[MACE-MPA-0 (machine-learned potential)] orthorhombic Cu5NiSn2 in Pmm2: enthalpy of formation = 0.0 eV/atom
[hybrid DFT (HSE06)] tetragonal Cd4MnS4Se in I-4, (100) surface, 9.2-Å-thick slab: mean NN distance = 2.470 Å, extent of the slab's atomic coordinates along the surface normal = 8.399 Å, minimum atomic pair distance r_min = 2.393 Å
[DFT-LDA] powellite (CaMoO4), Na dopant on a Ca site, on 1 of 8 sublattice sites (remark: doubtful: it includes the strain energy of another functional's geometry): energy of substitution = 5.6 eV
[r2SCAN+rVV10] monoclinic TiNbCN in C2/m, Sn dopant on a Ti site (next to 5 C and 1 N), on 1 of 12 sublattice sites (remark: doubtful: it includes the strain energy of another functional's geometry): energy of substitution = 6.6 eV
[DFT (PBEsol)] rhombohedral ordered Ga0.4Al0.6P0.2As0.8 in R3m: harmonic mean of the directional hole effective masses = 0.187 m0
[MS0] tetragonal TaN in I4_1md, (110) surface, 5.1-Å-thick slab (remark: doubtful: it includes the strain energy of another functional's geometry): surface energy γ = 3.0 J m-2
[DD-PBE0] monoclinic WO3 in P2_1/c, Al dopant on a W site (site 2 of 2), on 1 of 8 sublattice sites (remark: doubtful): calculated widest band gap in the vicinity of the Fermi level = 1.748 eV; vs observed: WO3 (P21/c): band gap = 2.7 eV (n-type)
[hybrid DFT (HSE06)] hexagonal BaPdTe in P6_3/mmc, Y dopant on a Ba site, on 1 of 8 sublattice sites: calculated widest band gap in the vicinity of the Fermi level = 0.348 eV, calculated gap between the highest occupied and lowest unoccupied levels = 0.000 eV
[DFT (r2SCAN)] TaCo4Al5 in P4/mmm, (110) surface, 4.0 Å film: mean NN distance = 2.449 Å, extent of the slab's atomic coordinates along the surface normal = 2.059 Å, minimum atomic pair distance r_min = 2.413 Å
[MACE-MPA-0 (machine-learned potential)] hexagonal Ni6InSb in P-6m2, neutral Ni vacancy (site 1 of 2), vs. pure elements, 24 atoms/cell: formation enthalpy = 0.6 eV
[hybrid DFT (HSE06)] monoclinic SrP2 in P2_1/c, (001) surface, 11.9-Å-thick slab (remark: doubtful: the run may have ended in a false, metastable or unconverged electronic or spin state): calculated energy gap = 0.0 eV; vs observed: bulk SrP2 (P21/c): band gap = 1.3 eV (UV-vis spectroscopy)
[DFT (r2SCAN)] rhombohedral Pd2Te3 in R-3m, (10-11) surface, 14.3-Å-thick slab: electronic density of states near the Fermi level (within about 0.2 eV) = 0.452 states/eV per atom
[DFT (PBEsol)] orthorhombic CuSn2 in Pnma, (100) surface, 8.0-Å-thick slab: surface energy γ = 0.7 J m-2
[vdW-DF-cx] Sr2LaTe3, thin (11-20)-oriented layer, ~9 Å thick ({110} of the parent cubic lattice), outermost Sr replaced by Ba (remark: doubtful): E_vac − E_F = 2.4 eV
[DFT (r2SCAN)] tetragonal VGeO4 in I4_1md, (110) surface, 4.4-Å-thick slab: IP = 5.8 eV
[DFT (PBEsol)] rhombohedral ordered Cd0.75Zn0.25S0.75Te0.25 in R3m: lattice parameter a = 8.276 Å, unit cell dimension c = 10.28 Å, density = 5.115 g/cm^3, mean NN distance = 2.452 Å, minimum atomic pair distance r_min = 2.358 Å
[MVS] tetragonal CaMgLa2 in P4/mmm, (110) surface, 11.3-Å-thick slab: electronic density of states near the Fermi level (within about 0.2 eV) = 0.905 states/eV per atom
[r2SCAN+rVV10] Y2FeIrGa4 in Amm2, neutral Fe-on-Ga antisite (next to 1 Fe, 1 Ga and 2 Ir), 32-atom cell (remark: not the ground state): electronic density of states near the Fermi level (within about 0.4 eV) = 0.523 states/eV per atom, spin polarization near the Fermi level = -14.63 %, net magnetic moment of the simulation cell (spin only) = 13.58 μB, largest single-site spin moment (m_max) = 3.108 μB
[DFT (r2SCAN)] Sc4SiSe3 in I4/mmm, (100) surface, 5.4 Å film: E_vac − E_F = 3.5 eV
[DFT-LDA] monoclinic Sr4Cu2Al3 in C2/m, (010) surface, 8.0-Å-thick slab: electronic density of states near the Fermi level (within about 0.2 eV) = 0.676 states/eV per atom
[DFT (r2SCAN)] rhombohedral CoGaB2O6 in R-3, neutral O vacancy, 40-atom host supercell: mean outward relaxation of the nearest neighbours around the defect = 0.778 Å, max. displacement of host atoms = 0.971 Å
[DFT (PBEsol)] B20 MnSi, (001) surface, 4.5-Å-thick slab: electronic density of states near the Fermi level (within about 0.2 eV) = 0.644 states/eV per atom, spin polarization near the Fermi level = -25.53 %, largest single-site spin moment (m_max) = 2.739 μB
[DFT (r2SCAN)] monoclinic Ti3B4 in C2/m, In dopant on a Ti site (7-fold site), on 1 of 15 sublattice sites: electronic density of states near the Fermi level (within about 0.4 eV) = 0.336 states/eV per atom
[rVV10] monoclinic ordered Mo0.75W0.25Se1.5S0.5 in Cm: cell volume per atom = 21 Å³/atom
[HISS] orthorhombic Co3Si in Cmcm, (001) surface, 7.3-Å-thick slab (remark: doubtful: the cells may be in different spin or electronic states, so their differences needn't come from the stated change): net magnetic moment μ = 1.2 μB/atom
[DFT (r2SCAN)] Al4CO4 in Cmc21, Mn substituting for Al (site 3 of 3), 1 in 24: net magnetic moment of the simulation cell (spin only) = 4 μB, largest single-site spin moment (m_max) = 3.486 μB
[DFT (r2SCAN)] tetragonal Ba2Zn in I4/mmm, (110) surface, 11.5-Å-thick slab: surface energy γ = 0.4 J m-2
[DFT-LDA] WMoSe2Te2 in Pmm2, I substituting for Te (next to 3 W), 1 in 8 (remark: doubtful: it includes the strain energy of another functional's geometry): energy of substitution = 0.4 eV
[r2SCAN+SOC] hexagonal Sc6CuTe2 in P-62m, S dopant on a Te site, on 1 of 6 sublattice sites: energy of substitution = -0.5 eV
[DFT (PBEsol)] tetragonal Ru2Al3 in I4/mmm, Pd dopant on a Ru site, on 1 of 18 sublattice sites: electronic density of states near the Fermi level (within about 0.4 eV) = 0.305 states/eV per atom
[optB88-vdW] BaPdNiZn in R3m: electronic density of states near the Fermi level (within about 0.4 eV) = 0.569 states/eV per atom
[hybrid DFT (HSE06)] tetragonal Co8Ga in I4/mmm, (001) surface, 7.0-Å-thick slab (remark: doubtful: the cells may be in different spin or electronic states, so their differences needn't come from the stated change): E_vac − E_F = 4.1 eV